DFT results

NiTe2O6F2 (space group P-3), keeping the PtTe2O6F2 lattice
functional: N12
maximum atom-resolved spin moment: 1.467 Bohr magnetons

K2MnGeF6 (space group R-3), (0001) biaxial strain, ε = +2%
functional: mBJ
theoretical VBM–CBM gap: 4.10 eV

TiTaNbCo intermetallic (space group F-43m)
functional: r2SCAN+SOC
DOS near E_F (about ±0.2 eV): 1.012 states/eV per atom

magnesium scandium aluminum telluride MgScAlTe4 (space group I-4), +1% uniaxial deformation along [110], cell otherwise fixed
functional: GLLB-SC
electron effective mass m*: 0.57 m_e

orthorhombic perovskite strontium zirconium oxide (space group Pnma), (100) biaxial strain, ε = +2%
functional: rigid-ion Morse (force field)
mean atomic volume: 14.4 Å³/atom
experiment: unstrained SrZrO3 (Pnma): volume 13.79 Å³/atom (diffraction)

Fe6IrGa intermetallic (space group R-3m)
functional: r²SCAN
compression modulus: 180 GPa

C2H8MgN2O4Te2 (space group P21/c), at a pressure of 8 GPa
functional: PET-OMat-S+D3(BJ) (machine-learned potential)
mean atomic volume: 10.0 Å³/atom

yttrium orthoborate (space group R-3c)
functional: PBEsol
harmonic mean of the directional hole effective masses: 1.590 m_e
G_H: 57.18 GPa
E_Hill: 151.7 GPa
C11: 265.5 GPa
C12: 120.7 GPa